Crystal & Space group & Case & Functional & Remark & Result & experiment \\
\hline
TiZrSrBaO₆ & Pmm2 & biaxially strained by +4.5% in the (001) plane & rSCAN & - & harmonic mean of the directional hole effective masses 1.494 m₀ & - \\
Ti₂CaSrO₆ & I4̄2m & ε_[110] = +0.5%, uniaxial & CHGNet 0.3.0 (machine-learned potential) & - & E_strain 0.183 meV per atom; σ_uniaxial (tensile > 0) 1.036 GPa & - \\
GaIn₄PAs₄ & I4mm & biaxially strained by +0.75% in the (001) plane & PBE & - & strain along the (001) plane normal -0.328 % & - \\
TiSrB₄C₄ & P4/m & - & PET-OMAD-S (machine-learned potential) & - & lowest optical phonon frequency at Γ (imaginary shown as negative) 95.41 cm-1 & - \\
TiGeSi₂N₄O₂ & P1 & ε_[010] = -1%, uniaxial & PBEsol & doubtful & harmonic mean of the directional hole effective masses 3.448 m₀ & - \\
breithauptite (NiSb) & P63/mmc & -2% biaxial strain in the (0001) plane & MACE-MPA-0 (machine-learned potential) & - & E_strain 10.49 meV per atom; mean in-plane stress σ∥ (positive = tensile) -4.777 GPa & - \\
Ir₃NdB₂ & P6/mmm & ε_[112̄0] = -2.4%, uniaxial & LDA & - & net magnetization 0.53 Bohr magnetons per atom & - \\
TaInSe₄ & P6̄m2 & - & PET-OMat-S (machine-learned potential) & doubtful: it includes the strain energy of another functional's geometry & E_form -0.39 eV/atom & - \\
SnCu₂MgSe₄ & C2/m & - & PBE & - & mean density of states in a window of roughly ±0.2 eV centred on EF 0.412 states/eV per atom & - \\
TlMoCs₂F₆ & Fm3̄m & - & HSE06 & - & largest single-site spin moment (m_max) 1.757 μB & - \\
GaCu₂ScO₄ & P3̄m1 & - & MACE-MPA-0 (machine-learned potential) & - & shear modulus (VRH average) 45.51 GPa; VRH Young's modulus 122.3 GPa; elastic tensor component C11 184.9 GPa; elastic tensor component C12 76.51 GPa; elastic tensor component C13 89.39 GPa; elastic tensor component C33 347.1 GPa & - \\
Ti₃HfO₈ & Cmmm & biaxially strained by -1.5% in the (100) plane & GFN1-xTB (tight binding) & - & harmonic mean of the directional hole effective masses 0.808 m₀; E_strain 4.629 meV per atom; mean in-plane stress σ∥ (positive = tensile) -5.306 GPa & - \\
NaCl-type SnTe & - & - & MACE-MPA-0 (machine-learned potential) & - & average volume per atom 32.7 A^3/atom & volume = 31.55 Å³/atom (diffraction) \\
Na3Cl2Br & Immm & - & PET-OMat-S+D3(BJ) (machine-learned potential) & - & B0 26 GPa & - \\
Zn₂AsI & R3m & biaxially strained by -1% in the (0001) plane & PBEsol & - & E_strain 2.267 meV per atom; mean in-plane stress σ∥ (positive = tensile) -1.272 GPa & - \\
LaRhSi3 & I4mm & +1.2% shear strain between [100] and [001] & PBEsol & - & lowest optical phonon frequency at Γ (imaginary shown as negative) 129.5 cm-1 & - \\
Zn₄HgSe₄Te & Imm2 & biaxially strained by +1.2% in the (001) plane & r2SCAN & - & conduction-band effective mass 0.08 m₀ & - \\
In₄TeSeS₂ & Pm & - & PBEsol+SOC & doubtful: it includes the strain energy of another functional's geometry & E_form -0.42 eV/atom & - \\
GaTe & - & freestanding sheet & PBEsol & - & CBM depth below vacuum 3.96 eV & - \\
chalcopyrite CdSiAs₂ & - & biaxially strained by +3% in the (001) plane & PBE & without LO-TO splitting & highest phonon wavenumber at q = 0 (without LO–TO splitting) 361 cm-1 & - \\
AlGa₂YN₄ & I4̄m2 & - & PBE & - & conduction-band effective mass 0.24 m₀ & - \\
SnO & Fm3̄m & - & LDA & doubtful: it includes the strain energy of another functional's geometry & relative energy per atom vs. the Cmce (form 1) polymorph 325.9 meV per atom & - \\
In₆ZnSiN₈ & Pm & - & WC & - & E_form -0.28 eV/atom & - \\
PtBi2 & P31m & +1.2% biaxial strain in the (0001) plane & PBEsol & - & mean density of states in a window of roughly ±0.2 eV centred on EF 0.439 states/eV per atom & - \\